Calculated properties

| Compound | Space group | System | Method | Result | measured |
|---|---|---|---|---|---|
| ordered Mg0.5Zn0.5Se | No. 31 | - | GW (G0W0 from r2SCAN) | calculated direct gap E_g^dir 3.56 eV; Z(VBM) 0.79; Z factor at the conduction band edge 0.82; calculated SOC-corrected band gap 3.45 eV; calculated lowest direct energy gap with spin–orbit effects 3.45 eV | - |
| Ca2PbMgBr8 | No. 10 | - | r2SCAN+rVV10 shifted to the HSE06 gap | refractive index n at 40° from [100] (λ = 589 nm) 1.94; n at 589 nm along the indicatrix axis 40° from the crystallographic c axis 1.97; refractive index n_b at 589 nm 2.01 | - |
| Fe2CoSi | No. 47 | - | r²SCAN | Fe 3d partial density of states at the Fermi level per eV per Fe atom 0.56; Co 3d partial density of states at the Fermi level per eV per Co atom 0.57; Si 3p partial density of states at the Fermi level per eV per Si atom 0.19 | - |
| Pa4H15 | No. 220 | - | r²SCAN | density of electronic states at ε_F 0.27 per eV per atom | - |
| Zr2Cr30P19 | No. 174 | - | r²SCAN | bulk modulus B_0 114 GPa | - |
| Sc3Mg13 | Amm2 | - | r²SCAN | ħω_p (intraband, unscreened) 3.11 eV; minimum principal-axis bare plasma energy ħω_p,min 2.48 eV; lowest volume plasmon energy E_p 11.33 eV; plasmonic quality factor −ε_1/ε_2 at 633 nm 0.84; solar absorptivity of the opaque material 28 %; daylight transmittance of a 10 nm film 27 % | - |
| Y2MgAg5 | No. 139 | - | r²SCAN | worst-axis ρ_0λ 18.5 ×10⁻¹⁶ Ω m² | - |
| AuTeSe4 | No. 12 | - | r2SCAN+rVV10 | optical absorption per unit volume of a small spherical particle in water between 400 and 700 nm 12 μm²/μm³; optical absorption per unit volume of a small spherical particle in water between 700 and 1350 nm 4.3 μm²/μm³ | - |
| C28H16N4O2S2 | P-1 | - | r2SCAN+rVV10 | volume 10 Å³ per atom | volume 11.31 Å³/atom (298 K, diffraction) |
| CsH2AsO3S | No. 8 | - | HSE | calculated direct gap E_g^dir 4.92 eV; calculated SOC-corrected band gap 4.87 eV | - |
| Sc3RuAl3Ge2 | No. 189 | 99Ru Mössbauer effect | r²SCAN | δ_IS (Ru, rel. to Ru metal) -0.16 mm/s; quadrupole coupling eQV_zz at the Ru site 0.09 mm/s; principal EFG component V_zz at the Ru site 1.22 ×10²¹ V/m²; electric field gradient asymmetry η at the ruthenium nucleus 0.00 | - |
| tvalchrelidzeite (Hg3SbAsS3) | - | - | HSE | calculated direct gap E_g^dir 2.07 eV; calculated SOC-corrected band gap 1.94 eV; calculated lowest direct energy gap with spin–orbit effects 2.03 eV | - |